DFT results

According to r2SCAN meta-GGA, Ba12Cu10Zr11O39 (space group P-42m) has an atomic volume of 15 Å³ per atom.
According to r2SCAN+rVV10, monoclinic As8Na2Sn2Zn7 (space group #6) has an atomic volume of 22 Å³ per atom.
At the r2SCAN+rVV10 level, orthorhombic FGaO (space group #59) shows an atomic volume of 11 Å³ per atom.
According to B3LYP, cubic Ni16O32PoSi7 (space group #215) has an atomic volume of 10 Å³ per atom.
At the r2SCAN+rVV10 level, trigonal Ba6KO18Ru4Ti (space group #164) shows an atomic volume of 15 Å³ per atom.
According to r2SCAN meta-GGA, Hg2Zr12N11 (space group P-3m1) has an atomic volume of 13 Å³ per atom.
According to r2SCAN meta-GGA, monoclinic AlB8V2 (space group #12) has an atomic volume of 8 Å³ per atom.
At the r2SCAN+U level, hexagonal O13Sr5V3 (space group #176) shows an atomic volume of 16 Å³ per atom.
Experiment gives AuF4Li (C2/c) a volume of 12.22 Å³/atom (diffraction). At the r2SCAN+rVV10 level, orthorhombic AuF4Li (space group #36) shows an atomic volume of 13 Å³ per atom.
At the r2SCAN meta-GGA level, rhombohedral C7Ta4Zr4 (space group #160) (treated as non-magnetic) shows an atomic volume of 13 Å³ per atom.
At the r2SCAN meta-GGA level, Hf6IrGa2 (space group Cmcm) shows an atomic volume of 20 Å³ per atom.
In the lab, I6PtRb2 (Fm-3m) shows a volume of 39.20 Å³/atom (diffraction). According to r2SCAN meta-GGA, vacancy-ordered double perovskite I6PtRb2 has an atomic volume of 41 Å³ per atom.
At the r2SCAN meta-GGA level, tetragonal Na5Sb4Te10Y (space group #88) shows an atomic volume of 32 Å³ per atom.
According to r2SCAN meta-GGA, Lu2AcS4 (space group Cmcm) has an atomic volume of 24 Å³ per atom.
At the r2SCAN meta-GGA level, tetragonal Pd5SiSm (space group #123) shows an atomic volume of 17 Å³ per atom.
According to r2SCAN meta-GGA, triclinic FeGa3La4O12 (space group #2) has an atomic volume of 12 Å³ per atom.
At the r2SCAN+U level, monoclinic CuMg20MnO24 (space group #10) shows an atomic volume of 10 Å³ per atom.
At the r2SCAN+rVV10 level, tetragonal AlBa2LiSi2 (space group #115) shows an atomic volume of 26 Å³ per atom.
At the r2SCAN meta-GGA level, tetragonal N12Sc11Th (space group #123) shows an atomic volume of 12 Å³ per atom.
According to r2SCAN meta-GGA, trigonal Ge5HfMg2Se12 (space group #149) has an atomic volume of 26 Å³ per atom.
At the optB86b-vdW level, tetragonal Au2Ta3 (space group #139) shows an atomic volume of 18 Å³ per atom.
According to r2SCAN meta-GGA, TiNb4S4 (space group I4/m) has an atomic volume of 17 Å³ per atom.
According to r2SCAN meta-GGA, Fe2Co5Si (space group Pbam) has an atomic volume of 11 Å³ per atom.
According to r2SCAN+rVV10, triclinic HfSb5Se12 (space group #2) has an atomic volume of 28 Å³ per atom.
At the r2SCAN+rVV10 level, rhombohedral ordered Mg0.5Hg0.5Te (space group #166) shows an atomic volume of 27 Å³ per atom.
At the r2SCAN+U level, monoclinic Cu2Mo3Ni2O12 (space group #15) shows an atomic volume of 15 Å³ per atom.
At the r2SCAN meta-GGA level, hexagonal Os3Re (space group #194) shows an atomic volume of 14 Å³ per atom.
According to r2SCAN+U, rhombohedral O12V4Zr (space group #148) has an atomic volume of 16 Å³ per atom.
According to r2SCAN meta-GGA, BaBiO2Cl (space group Cmcm) has an atomic volume of 22 Å³ per atom.
At the r2SCAN meta-GGA level, RbKAl2Ta2O6F6 (space group Imm2) shows an atomic volume of 14 Å³ per atom.
At the r2SCAN+rVV10 level, orthorhombic CsNa2O4SiTl (space group #46) shows an atomic volume of 17 Å³ per atom.
At the r2SCAN+rVV10 level, hexagonal HfMgO6Rb3Sc (space group #188) shows an atomic volume of 14 Å³ per atom.